{"formula": "Ta5Ge3", "sg": "I4/mcm", "case": "+0.5% strain applied along the [110] axis", "xc": "DFT-PBE", "volume [Å³ per atom]": 16.8}
{"formula": "Pt3Hg3Ga2", "sg": "Pm", "xc": "PET-OMat-S (machine-learned potential)", "volume [Å³ per atom]": 20.9}
{"formula": "InGa2AlO6", "sg": "Cm", "xc": "MACE-MPA-0+D3(BJ) (machine-learned potential)", "volume [Å³ per atom]": 11.2}
{"formula": "GeSi3O8", "sg": "P3", "case": "-0.8% uniaxial strain along [0001]", "xc": "rigid-ion Morse (force field)", "volume [Å³ per atom]": 17.6}
{"formula": "Zr2N2O", "sg": "P21/m", "case": "+1.5% biaxial strain in the (001) plane", "xc": "PET-MAD-S 1.6 (machine-learned potential)", "volume [Å³ per atom]": 13.0}
{"formula": "Zn2SnGeO6", "sg": "R3", "xc": "rigid-ion Morse (force field)", "volume [Å³ per atom]": 10.4}
{"formula": "Ag2PbO2", "sg": "C2/c", "case": "-3% biaxial strain in the (001) plane", "xc": "CHGNet 0.3.0 (machine-learned potential)", "volume [Å³ per atom]": 18.0, "observed": "unstrained Ag2PbO2 (C2/c): volume = 17.30 Å³/atom (diffraction)"}
{"formula": "CaIn2Si2", "sg": "P4mm", "case": "+1.5% strain applied along the [001] axis", "xc": "PBE+D4", "volume [Å³ per atom]": 27.5}
{"formula": "SnSi5C6", "sg": "P3m1", "case": "-1.5% strain applied along the [11-20] axis", "xc": "GFN1-xTB (tight binding)", "volume [Å³ per atom]": 11.5}
{"formula": "Ga5N2As3", "sg": "C2", "case": "ε_biax = -2% in the (100) plane", "xc": "DFT-PBEsol", "volume [Å³ per atom]": 16.9}
{"formula": "bismuth tungsten oxide", "sg": "Cmce", "case": "+2% strain applied along the [001] axis", "xc": "DFT-PBEsol", "volume [Å³ per atom]": 13.5, "observed": "unstrained Bi2WO6 (Pca21): volume = 13.55 Å³/atom (diffraction)"}
{"formula": "trisodium antimonide", "sg": "Pmm2", "xc": "DFT (LDA)", "volume [Å³ per atom]": 26.8, "observed": "Na3Sb (P63/mmc): volume = 29.48 Å³/atom (diffraction)"}